Computed values

r²SCAN predicts that InAsS$_4$ (I$\bar{4}$) has a density ρ of 3.33 g/cc, an energy relative to competing phases of 75 meV/atom and an atomisation energy per atom of 3.16 eV/atom.

r2SCAN+U gives iron chromite (I4$_1$/amd) a largest atom-resolved magnetic moment of 3.32 Bohr magnetons, a saturation magnetization of 0.31 T and an energy advantage of parallel spin alignment over the best alternative arrangement of -38 meV per magnetic atom. When FeCr2O4 (spinel, Fd-3m) is measured, the saturation moment per atom is 0.12 μB.

r²SCAN gives a (10$\bar{1}$) slab of Mn$_3$Ga$_2$Al$_2$ (C2/m) a γ$_{surf}$ of 1.39 J/m^2.

r2SCAN+U gives monoclinic cupric oxide an elastic shear modulus of 29 GPa and a modulus of elasticity of 79 GPa. When it is measured, the shear modulus is 47 GPa (polycrystal, measured elastic data extrapolated to full density) and the Young's modulus is 125 GPa (polycrystal, measured elastic data extrapolated to full density).